First-principles data

formula & space group & case & method & remark & result & experimental value \\
\hline
Hg2ZnTe3 & P3m1 & - & AM05 & doubtful: the k-mesh, or the interpolation on it, may be too coarse & shear modulus (Hill average) 13.72 GPa; Young's modulus (Hill average) 36.91 GPa; elastic constant C11 58.76 GPa; elastic constant C12 31.56 GPa; elastic constant C13 26.73 GPa; elastic constant C33 70.59 GPa & - \\
Al2AsSb & P3m1 & -2% biaxial strain in the (0001) plane & HSE06@PBE & - & theoretical band gap 1.16 eV & - \\
Rb2AgSbCl6 & Fm-3m & +1.2% biaxial strain in the (111) plane & PBEsol & - & hole mass (harmonic mean over directions) 0.354 m_e; energy relative to the unstrained cell 0.578 meV/atom; mean in-plane stress, positive in tension 0.380 GPa & - \\
MnPdAs₂O₇ & C2/c, #15 & - & PBE+U & - & net magnetic moment 0.00 μB/atom & - \\
Sr2TiBiO6 & P4/mmm & - & SevenNet-0 (machine-learned potential) & - & bulk modulus 137 GPa & - \\
PdAs₂ (palladium diarsenide) & I4/mmm, #139 & (001) in-plane biaxial strain of +2.4%, no out-of-plane cell relaxation & PBEsol & - & theoretical band gap 0.00 eV & - \\
beta-silicon carbide & - & - & GFN1-xTB (tight binding) & - & energy relative to the Pmma structure -579.6 meV/atom & - \\
Sr₂SiCO₆ & R32, #155 & (0001) in-plane biaxial strain of +3%, no out-of-plane cell relaxation & PET-OMat-S (machine-learned potential) & - & energy relative to the unstrained cell 13.36 meV/atom; mean in-plane stress, positive in tension 4.175 GPa & - \\
MgSiAs₂ (magnesium silicon arsenide) & Pna2₁, #33 & - & GLLB-SC & - & mean electron effective mass 0.41 m_e & - \\
BaTiS₃ (barium titanium sulfide) & R3m, #160 & - & PBEsol & - & bulk modulus 71 GPa & BaTiS3 (P63/mmc): bulk modulus = 55.4 GPa (powder, synchrotron XRD in a diamond anvil cell) \\
CsLiTa2O6 & Amm2 & - & PBE0@PBE & - & theoretical band gap 5.18 eV & - \\
TiGe2O6 & C2 & +0.75% biaxial strain in the (001) plane & WC & - & energy relative to the unstrained cell 0.226 meV/atom; mean in-plane stress, positive in tension 0.346 GPa & - \\
CuAlNBr & I2₁2₁2₁, #24 & (001) plane strained biaxially by -0.8% & PBEsol & - & longest distance from N to its first shell of neighbours 1.898 Å; strain normal to the (001) plane 0.761 % & - \\
InBr₃ (indium(III) bromide) & - & isolated sheet & PET-OMat-S (machine-learned potential) & - & formation energy -1.01 eV/atom & - \\
CaAgGaSb₂ & P3m1, #156 & - & PBE+SOC & - & density of states within about 0.2 eV of the Fermi level 0.285 states/eV per atom & - \\
ZnCl₂ (zinc chloride) & - & isolated sheet & LAK & - & ionization energy 8.39 eV & - \\
rock-salt thallium iodide & - & - & r2SCAN & - & shear modulus (Hill average) 6.33 GPa; Young's modulus (Hill average) 16.78 GPa; elastic constant C11 39.93 GPa; elastic constant C12 4.14 GPa; elastic constant C44 2.59 GPa & - \\
Sn₃Si & P3m1, #156 & (0001) plane strained biaxially by -2% & SevenNet-0 (machine-learned potential) & - & energy relative to the unstrained cell 4.875 meV/atom; mean in-plane stress, positive in tension -1.219 GPa & - \\
Ga₃PSb₂ & I4̄m2, #119 & - & PBE & - & lowest optical phonon at the zone centre (negative if imaginary) 49.79 cm⁻¹ & - \\
Ba2ZnSeO6 & Fm-3m & on the lattice of Ba2ZnTeO6 & HSE06 & - & theoretical band gap 0.41 eV & - \\
Ca₂ScVO₆ & I4/m, #87 & (001) plane strained biaxially by -2% & r2SCAN+rVV10 & - & volume 11.0 Å³/atom & - \\
C54-titanium disilicide & - & - & PBE & - & volume 14.2 Å³/atom & volume = 14.14 Å³/atom (diffraction) \\
HfMoN₂ & P6̄m2, #187 & pressure: 12 GPa & PBEsol & - & lowest optical phonon at the zone centre (negative if imaginary) 167.3 cm⁻¹ & - \\
SnGeSe2 & - & sheet & PBE & doubtful & electron affinity 3.72 eV & - \\
SiO2 & P6222 & +1.5% uniaxial strain along [1-100], other dimensions held & BKS (force field) & - & energy relative to the unstrained cell 2.301 meV/atom; uniaxial stress, positive in tension 3.579 GPa & - \\
W₂SnS₆ & P3m1, #156 & - & LDA & - & formation energy -0.69 eV/atom & - \\
Hf₂Ti₃N₅ & R3̄m, #166 & ε_[0001] = -1.5%, uniaxial & PBE & - & volume 10.4 Å³/atom & - \\
Ag2CuSn & Pmm2 & - & LDA & - & bulk modulus 121 GPa & - \\
PbSi₂N₄ & Imma, #74 & - & MACE-MPA-0+D3(BJ) (machine-learned potential) & - & volume 10.6 Å³/atom & - \\
MnS (manganese sulfide) & P6₃/mmc, #194 & - & r2SCAN & - & largest spin moment on one atom 4.153 μB & MnS (α, Fm-3m): ordered moment = 5 μB (for Mn, 4.2 K) \\
LiBiZr2O6 & P4/mmm & - & PBE & - & volume 14.1 Å³/atom & - \\
SrGaGeH & P3m1, #156 & - & HSE06@PBE & - & theoretical band gap 0.95 eV & - \\